| Formula | Symmetry | Functional | Bulk modulus B$_{0}$ [GPa] | experiment |
|---|---|---|---|---|
| In4SbAsP2 | P-42m | PET-OMat-S (machine-learned potential) | 48 | - |
| monoclinic Ge1 O12 Si2 Sn3 | No. 3 | MACE-MPA-0 (machine-learned potential) | 32 | - |
| trigonal Br5 Cl1 Cu6 | No. 157 | PET-OMAD-S (machine-learned potential) | 56 | - |
| trigonal Ba2 N2 O12 Si6 Sr1 | No. 143 | MACE-MPA-0+D3(BJ) (machine-learned potential) | 77 | - |
| rhombohedral In2 Mg1 O6 Zn2 | No. 160 | SevenNet-l3i5 (machine-learned potential) | 128 | - |
| trigonal Hf2 S1 Se3 | No. 164 | r2SCAN+rVV10 | 36 | - |
| rhombohedral As2 Be1 Sn1 | No. 160 | PET-MAD-S 1.6 (machine-learned potential) | 62 | - |
| tetragonal Hf1 O8 Si2 Sn1 | No. 119 | DFT-PBEsol | 217 | - |
| triclinic O8 Si1 Sn1 Zr2 | No. 2 | rigid-ion Morse (force field) | 252 | - |
| Na4SiGeO6 | Cm | DFT-PBEsol | 61 | - |
| trigonal Ge1 Sb1 Sc1 Se5 Sn1 | No. 156 | rVV10 | 45 | - |
| monoclinic Co4 Ni1 O8 Pd1 Pt2 | No. 12 | MACE-MPA-0 (machine-learned potential) | 174 | - |
| monoclinic Ba1 S1 Se1 | No. 9 | SevenNet-0+D3(BJ) (machine-learned potential) | 33 | - |
| B4P3N | P-43m | DFT-PBEsol | 190 | - |
| cubic Al1 In3 N4 | No. 215 | DFT-PBEsol | 152 | - |
| orthorhombic Al5 P1 Sb4 | No. 44 | PET-OMat-S (machine-learned potential) | 53 | - |
| zinc-blende SiGe | F-43m | PET-MAD-S 1.6 (machine-learned potential) | 78 | - |
| cubic As3 Ga4 Sb1 | No. 215 | DFT-PBEsol | 63 | - |
| trigonal Ge3 Si1 Sn2 | No. 156 | DFT-PBE | 53 | - |
| rhombohedral Ge1 Mg1 O6 Sn1 Zn1 | No. 146 | DFT-PBEsol | 166 | - |
| orthorhombic C5 Ta3 V2 | No. 71 | PET-MAD-S 1.6 (machine-learned potential) | 247 | - |
| trigonal Ni2 Ru1 Si6 | No. 164 | DFT-PBEsol | 162 | - |
| TiMoN2 | P-3m1 | DFT-PBEsol | 335 | - |
| rhombohedral Cd1 Mg1 S4 Zn2 | No. 160 | PET-OMAD-S (machine-learned potential) | 65 | - |
| rhombohedral Al1 In1 O3 | No. 160 | DFT-PBE | 182 | - |
| TiPdSi2 | Pmc21 | DFT-PBEsol | 150 | - |
| tetragonal Cu1 In1 Y2 | No. 123 | DFT-PBEsol | 70 | - |
| orthorhombic zirconium titanate | No. 26 | DFT-PBEsol | 43 | ZrTiO4 (columbite-type (alpha-PbO2), disordered cations, Pbcn): bulk modulus 144 GPa (ceramic, 300 K, high-pressure x-ray diffraction) |
| NaAgGeS3 | P21 | MACE-MPA-0 (machine-learned potential) | 35 | - |
| monoclinic Ge7 Si6 Sn1 | No. 5 | DFT-PBEsol | 76 | - |
| Cd4S3Te | Pmm2 | PET-OMat-S (machine-learned potential) | 47 | - |
| Ga5P2As2Sb | I-4m2 | DFT-PBEsol | 71 | - |